Computed values

Task: estimate the DFT-PBEsol result for tetragonal ordered Hf₀.₅Ti₀.₅N (P4/mmm) (at 6 GPa).
Answer: volumetric strain -1.965 %

Q: What does rigid-ion Morse (force field) give for cubic O₃SrTi (-1% uniaxial strain along [001]) (remark: without LO-TO splitting)?
A: The highest phonon wavenumber at q = 0 (without LO–TO splitting) is 703 cm-1.
As measured, unstrained O3SrTi (cubic perovskite, Pm-3m) has a highest zone-centre phonon of 546 cm⁻¹ (earlier experimental reports).

Task: estimate the MACE-MPA-0 (machine-learned potential) result for trigonal CdCoMgO₃ (P3m1).
Answer: frequency of the lowest Γ-point optical mode (negative values denote imaginary frequencies) 31.00 cm-1

Task: estimate the DFT-PBEsol result for ZrTiC2 (P4/mmm).
Answer: average DOS within approximately ±0.2 eV of the Fermi level 0.160 states/eV per atom and average band velocity magnitude at E_F 4.976 10⁵ m/s

Q: What does rVV10 give for TlSe-type In₀.₅Ga₀.₅Se (-4.5% biaxial strain in the (100) plane, other dimensions held)?
A: The strain energy per atom is 30.77 meV atom⁻¹ and the mean in-plane normal stress in the tension-positive convention is -4.537 GPa.

Q: What does MACE-MPA-0 (machine-learned potential) give for Sn2GeSi (R3m)?
A: The mean atomic volume is 28.3 Å³/atom.

Task: estimate the DFT-PBEsol result for monoclinic ordered Ga₀.₈₇₅Al₀.₁₂₅P₀.₃₇₅As₀.₆₂₅ (Cm) (-1.6% biaxial strain in the (001) plane).
Answer: unit cell dimension a 12.88 Å, b-axis lattice constant 3.883 Å, unit-cell edge length c 13.79 Å, density 4.794 g cm⁻³, nearest-neighbor distance averaged over all atoms 2.375 Å and minimum first-shell coordination distance d_min of As 2.413 Å

Task: estimate the DFT-PBEsol result for tetragonal ordered Ni₃Ge₀.₅Si₀.₅ (P4/mmm) (-1.2% biaxial strain in the (001) plane).
Answer: strain energy per atom 3.223 meV atom⁻¹ and mean in-plane normal stress in the tension-positive convention -4.185 GPa